hafnium tungsten silicide HfW₃Si₄ [Pmm2] / r2SCAN meta-GGA (remark: doubtful: it includes the strain energy of another functional's geometry) / E_f -0.07 eV atom⁻¹
cadmium mercury iodide CdHgI₄ [P4̄m2] / PBEsol+D3(BJ) / V/N 37.1 Å³/atom
intermetallic NbMo₂ [P3̄m1], ε_biax = +2.4% in the (0001) plane / GGA-PBEsol (remark: doubtful) / mean Fermi velocity ⟨v_F⟩ 7.402 10⁵ m/s / elastic strain energy 18.57 meV atom⁻¹
zirconium titanium nitride Zr₂Ti₃N₅ [C2/m], ε_biax = +1.5% in the (001) plane / GGA-PBE / V/N 10.9 Å³/atom
zirconium carbide Zr₃C₂ [P6₃/mmc] / MACE-MPA-0 (machine-learned potential) / E_f -0.71 eV atom⁻¹
calcite-type SrCO3 [R-3c], -1.5% uniaxial strain along [1-100] / r2SCAN meta-GGA / lattice parameter a 5.170 angstrom / c 18.51 angstrom / density 3.397 g/cm³ / ⟨d_NN⟩ 1.536 angstrom / smallest first-neighbour distance of carbon 1.292 angstrom / longest C bond length in the first coordination shell 1.292 angstrom [measured: unstrained SrCO3 (strontianite, Pnma): density = 3.7 g/cm³]
cadmium zinc selenide CdZnSe₂ [P4̄m2] / AM05 / relative total energy (P3m1 phase taken as zero) -11.98 meV atom⁻¹
zirconium titanium silicide ZrTiSi₂ [Pmn2₁], -2.4% equibiaxial strain in (001), other strain components zero / MACE-MPA-0 (machine-learned potential) / elastic strain energy 23.04 meV atom⁻¹ / average in-plane normal stress (+ tensile, − compressive) -9.975 GPa
zinc-blende NbN [F-43m] / rSCAN (remark: doubtful: it includes the strain energy of another functional's geometry) / relative total energy (I41md phase taken as zero) 447.1 meV atom⁻¹
lithium magnesium germanide LiMg₂Ge [Fm3̄m] / PW91 / N(E) within ~0.2 eV of E_F 0.492 states/eV per atom / mean Fermi velocity ⟨v_F⟩ 7.749 10⁵ m/s
Hf3SiO8 [P2/m] / GGA-PBEsol / electron effective mass 0.61 m₀
AuGaTe2 [R3m] / GGA-PBE / N(E) within ~0.2 eV of E_F 0.271 states/eV per atom / Voigt–Reuss–Hill shear modulus 11.80 GPa / E_Hill 32.48 GPa / c11 65.11 GPa / c12 46.10 GPa / c13 27.12 GPa
tungsten oxide WO₃ [P4̄2₁m] / SCAN / V/N 13.9 Å³/atom [measured: WO3 (P21/c): volume = 13.22 Å³/atom (diffraction)]
intermetallic AuCuSn₂ [Imm2], ε_biax = +2% in the (010) plane / GGA-PBEsol / longest Au bond length in the first coordination shell 2.959 angstrom / out-of-plane strain normal to (010) -1.298 %
Hf2MoSnS8, sheet / DFT-LDA / N(E) within ~0.2 eV of E_F 0.485 states/eV per atom / maximum site-projected spin moment 0.017 Bohr magnetons
cubic perovskite MoO₃Pb, under an applied pressure of 2 GPa / PET-OMAD-S (machine-learned potential) / V/N 12.5 Å³/atom
VZrS2Se2 [P-3m1], +1.5% biaxial strain in the (0001) plane / PBE+D3(BJ) / V/N 20.5 Å³/atom
barium scandium hafnium oxide BaSc₂HfO₆ [P4/mmm] / GGA-PBE / theoretical direct band gap 1.659 eV
VSSe, sheet, -0.5% biaxial strain in its plane / HSE06 hybrid DFT (remark: doubtful) / conduction band minimum below the vacuum level 5.61 eV
In4SbAs3 [P-43m], +1% biaxial strain in the (001) plane / GGA-PBEsol / density 5.612 g/cm³ / ⟨d_NN⟩ 2.672 angstrom / smallest first-neighbour distance of arsenic 2.657 angstrom / longest As bond length in the first coordination shell 2.659 angstrom / out-of-plane strain normal to (001) -1.208 %
hafnium tin sulfide HfSnS₄ [P3̄m1], ε_biax = +0.8% in the (0001) plane / GW (G0W0@PBE) / theoretical bandgap energy 1.81 eV
strontium calcium platinum oxide SrCaPt₃O₈ [R3m] / GGA-PBE / lattice parameter a 6.349 angstrom / c 15.79 angstrom / density 7.600 g/cm³ / ⟨d_NN⟩ 2.096 angstrom / smallest first-neighbour distance of strontium 2.393 angstrom / longest Sr bond length in the first coordination shell 2.543 angstrom
gallium aluminum antimonide GaAlSb₂ [Cm] / r2SCAN meta-GGA / hole effective mass (harmonic mean over directions) 0.154 m₀
copper gallium bromide CuGaBr₄ [P2/m] / r2SCAN+D3(BJ) (remark: doubtful: it includes the strain energy of another functional's geometry) / E_f -0.84 eV atom⁻¹